First-principles data

At the WC level, HfNb2TaN4 (space group P3m1, #156) (in the HfNb2VN4 lattice) shows a density of states within about 0.2 eV of the Fermi level of 0.182 states/eV per atom.
According to BEEF-vdW, NiAs-type CrSe (space group P63/mmc) (remark: not the ground state) has a density of states within about 0.2 eV of the Fermi level of 0.395 states/eV per atom, a mean Fermi velocity of 3.233 10⁵ m/s, a spin polarisation near the Fermi level of 88.95 % and a largest spin moment on one atom of 3.779 μB. Measurements on it find an ordered moment of 2.9 μB (powder, for Cr, in the basal plane, neutron diffraction).